α-OsP$_4$, Co substituting for Os, 1 out of 6
functional: DFT (PBEsol)
remark: doubtful
net magnetic moment of the simulation cell (spin only): 0.417 μ_B
highest spin magnetic moment among all atomic sites: 0.201 μ_B

ordered SnS$_{1.2}$Se$_{0.8}$ [P3m1, #156], neutral Sn monovacancy (site 2 of 5), 45 atoms per supercell
functional: HSE06+D3(BJ)
calculated maximum gap around the Fermi energy: 0.201 eV
calculated energy of the lowest unoccupied state relative to the highest occupied state: 0.201 eV
observed: undoped SnS1.2Se0.8 (alloy, P-3m1): optical gap = 1.71 eV (300 K, piezoreflectance)

Hf$_3$CN$_2$ [P4/mmm, #123], Sn substituting for Hf (next to 2 C and 4 N), 1 out of 24
functional: DFT (PBEsol)
ΔE$_{sub}$: 6.10 eV

GaBNP, Zn substituting for Ga in a sheet, 1 out of 8
functional: DFT (PBEsol)
ΔE$_{sub}$: 1.31 eV

(001)-oriented AlAg$_3$ surface [C2/c, #15], 11.7 Å thick film
functional: r2SCAN+D3(BJ)
surface energy γ: 1.23 J m⁻²

HfPt4Se9Te [P3m1], neutral Se vacancy (site 6 of 9), 45-atom cell
functional: HISS
electronic density of states near the Fermi level (within about 0.4 eV): 0.149 states/eV per atom

Ti2V3C4 [C2/m], (001) surface, 12.7 Å film
functional: DFT (PBEsol)
surface energy γ: 2.48 J m⁻²

(001)-oriented Ir$_6$TiMg$_5$ surface [Immm, #71], 19.5 Å thick film
functional: HSE06 hybrid DFT
remark: doubtful: it includes the strain energy of another functional's geometry
surface energy γ: 1.85 J m⁻²

AuMg$_2$ [Pnma, #62], neutral interstitial Mg, Mg-rich case, periodic cell with 24 atoms
functional: MACE-MPA-0 (machine-learned potential)
remark: doubtful: the cell, or its vacuum, may be too small for this result
defect formation enthalpy ΔH$_f$: 1.49 eV

MnSeO4 [Pnma], N substituting for O (2-fold site), 3.12% N
functional: DFT (PBEsol)
remark: not the ground state
net magnetic moment of the simulation cell (spin only): 39 μ_B
highest spin magnetic moment among all atomic sites: 4.157 μ_B

(11$\bar{2}$0)-oriented AlZn$_2$Ba surface [R$\bar{3}$m, #166], 4.4 Å thick film
functional: HSE06 hybrid DFT
calculated band gap: 0.00 eV

(100)-oriented Ni$_3$Co$_4$ surface [Immm, #71], 4.9 Å thick film
functional: DFT (PBEsol)
magnetic moment per atom: 1.32 μ_B/atom

CuCo$_2$Zr$_3$ [P4/mmm, #123]
functional: EAM (force field)
V/N: 16.1 Å³/atom

ZrBi$_2$CaO$_6$ [R3, #146], Cd substituting for Bi (site 2 of 2), 1 out of 8
functional: SOGGA
net magnetic moment of the simulation cell (spin only): 0.999 μ_B
highest spin magnetic moment among all atomic sites: 0.067 μ_B

NiHf$_6$Te$_2$ [P31m, #157], neutral Ni antisite on the Hf site (14-fold site), vs. pure elements, 27 atoms/cell
functional: HSE06 hybrid DFT
remark: doubtful: it includes the strain energy of another functional's geometry
defect formation enthalpy ΔH$_f$: 1.01 eV

CuIrBa$_2$ [R3m, #160], neutral Cu monovacancy, vs. pure elements, 28 atoms/cell
functional: PET-OMat-S (machine-learned potential)
defect formation enthalpy ΔH$_f$: 0.67 eV

Rb$_2$AsOF$_5$ [I4mm, #107]
functional: DFT (PBEsol)
ΔH$_f$: -2.39 eV/atom

K3NaCu2P2 [Pm], Cs substituting for K (site 2 of 3), 1 in 12
functional: HSEsol
calculated maximum gap around the Fermi energy: 1.585 eV
calculated energy of the lowest unoccupied state relative to the highest occupied state: 1.585 eV

Ni$_3$PdCo$_3$ [I4mm, #107]
functional: r2SCAN meta-GGA
electronic density of states near the Fermi level (within about 0.2 eV): 0.944 states/eV per atom
spin polarization near E$_F$: -68.42 %
highest spin magnetic moment among all atomic sites: 2.060 μ_B

AlNiSc [P31m, #157], Ga substituting for Al, 1 out of 9
functional: r2SCAN meta-GGA
remark: doubtful: the cell's symmetry or starting geometry may have kept it from a lower structure
ΔE$_{sub}$: -0.10 eV

TiS$_3$ [P2$_1$/m, #11]
functional: HSE06+D3
length of lattice vector a: 4.945 angstrom
b-axis lattice constant: 3.378 angstrom
c lattice constant: 8.901 angstrom
crystal density: 3.242 g/cc
⟨d$_{NN}$⟩: 2.226 angstrom
angle between the a and c axes of the conventional cell: 96.97 degrees
observed: a = 4.973, b = 3.405, c = 8.815 Å (powder XRD at room temperature, on the paper's own axes), density = 3.22 g/cm³ (pycnometry)

InAl5As6 [R3], neutral In-on-Al antisite (site 3 of 3), 24-atom cell, from the pure elements
functional: r2SCAN meta-GGA
defect formation enthalpy ΔH$_f$: 0.65 eV

(100)-oriented WV$_2$TiN$_2$ surface [Imm2, #44], 7.9 Å thick film
functional: DFT (PBEsol)
electronic density of states near the Fermi level (within about 0.2 eV): 0.926 states/eV per atom

CdVI$_4$, neutral vanadium monovacancy in a sheet, 36 atoms per supercell
functional: HSE06 hybrid DFT
remark: doubtful
calculated maximum gap around the Fermi energy: 1.344 eV